DFT results

formula, space group, case, functional, remark, result, lab value
orthorhombic Sc5AlN6, Pmmm, -, r2SCAN meta-GGA, -, formation energy per atom -2.03 eV per atom, -
V2RhC, P63/mmc, -, HSEsol+SOC, -, D(E) averaged from about 0.2 eV below to about 0.2 eV above EF 0.513 states/eV per atom, -
monoclinic RbCsZn2AsP, C2/m, -, HSE06 hybrid DFT, -, formation energy per atom -0.49 eV per atom, -
trigonal Ga2Al2AsBi3, P3m1, -, optPBE-vdW, -, atomic volume 31.2 A^3/atom, -
cubic Sr6SiO8, Fm-3m, -, mTASK, -, CBM effective mass 0.53 m₀, -
trigonal Hf2Ti2CN3, P-3m1, fixed Hf2Zr2CN3 cell, r2SCAN meta-GGA, -, electrical resistivity at 300 K 60.8 uOhm cm, -
Ca2ZnNi2, Immm, -, r2SCAN meta-GGA, -, formation energy per atom -0.20 eV per atom, -
tetragonal CsKLi2Se2, P4mm, -, HSE06 hybrid DFT, -, calculated energy band gap 3.10 eV, -
tetragonal CaAlSi, I41md, -, DFT (PBEsol), -, atomic volume 21.5 A^3/atom, -
hexagonal TaSnSe2, P-6m2, -0.75% [1-100] uniaxial strain, DFT (PBEsol), -, wavenumber of the lowest-lying optical phonon at the Brillouin zone centre (negative if imaginary) 28.97 cm-1, -
YZnGa, P63mc, at 4 GPa, r2SCAN meta-GGA, -, D(E) averaged from about 0.2 eV below to about 0.2 eV above EF 0.132 states/eV per atom, -
LaY2NC2, P-3m1, +1% biaxial strain in the (0001) plane, DFT-LDA, -, D(E) averaged from about 0.2 eV below to about 0.2 eV above EF 1.146 states/eV per atom; E_strain 2.272 meV/atom; direction-averaged in-plane stress σip (positive for tension) 2.344 GPa, -
trigonal ZrTi2Ni3Si3, P3m1, "(0001) biaxial strain, ε∥ = +3%, ε⊥ = 0", r2SCAN meta-GGA, -, wavenumber of the lowest-lying optical phonon at the Brillouin zone centre (negative if imaginary) 113.6 cm-1, -
rhombohedral Sc3C2, R-3m, -, SevenNet-0 (machine-learned potential), -, atomic volume 16.3 A^3/atom, -
AuBiOSe, P4/nmm, -, SCAN, doubtful: it includes the strain energy of another functional's geometry, formation energy per atom -0.49 eV per atom, -
In5N2As3, Imm2, -, DFT (PBEsol), -, formation energy per atom 0.01 eV per atom, -
trigonal MgHgZn2S4, P3m1, -, r2SCAN meta-GGA, -, formation energy per atom -0.94 eV per atom, -
YScP2, P4/mmm, -, BLYP, -, atomic volume 21.9 A^3/atom, -
monoclinic ordered Al1.5Ga0.5O3, Pc, +1% [010] uniaxial strain, HISS, -, "calculated direct gap Eg,dir 7.552 eV", "Al1.5Ga0.5O3 (alloy, R-3c): band gap 7.88 eV (film, XPS energy-loss onset)"
orthorhombic InGaAlP3, Pmm2, -, GFN1-xTB (tight binding), -, wavenumber of the lowest-lying optical phonon at the Brillouin zone centre (negative if imaginary) 49.22 cm-1, -
rhombohedral Y2In2S, R-3m, -1% (0001) biaxial strain, r2SCAN meta-GGA, -, wavenumber of the lowest-lying optical phonon at the Brillouin zone centre (negative if imaginary) 48.90 cm-1, -
orthorhombic Al5N3PAs, Imm2, -, r2SCAN meta-GGA, -, atomic volume 14.1 A^3/atom, -
monoclinic CsRbZn2I6, Cm, -, DFT (PBEsol), doubtful: it relaxed to a cell whose proportions differ from the given one's by over 8%, CBM effective mass 0.31 m₀, -
rhombohedral CdZn4Se2Te3, R3m, -, Stillinger-Weber (force field), -, wavenumber of the lowest-lying optical phonon at the Brillouin zone centre (negative if imaginary) 37.33 cm-1, -